First-principles data

| Compound | Space group | Case | Method | Remark | Atomic volume [Å³/atom] | expt. |
|---|---|---|---|---|---|---|
| Al₄Fe₂Mn | R3̄m | pressurized to 15 GPa | GGA-PBEsol | doubtful | 12.0 | - |
| UBa₂P₂O₁₀ | C2/m | biaxial ε_∥ = +1.5%, (100) plane | GGA-PBEsol | - | 15.7 | unstrained UBa2P2O10 (C2/m): volume = 15.35 Å³/atom (293 K, diffraction) |
| coesite (silicon dioxide) | C2/c | biaxial ε_∥ = -0.8%, (010) plane | r2SCAN meta-GGA | - | 11.3 | unstrained SiO2 (C2/c): volume = 11.39 Å³/atom (diffraction) |
| C₁₀H₁₀FeN₄O₁₀ | P1̄ | pressurized to 3 GPa | r2SCAN+rVV10 | - | 8.5 | C10H10FeN4O10 (P-1) at ambient pressure: volume = 10.39 Å³/atom (298 K, diffraction) |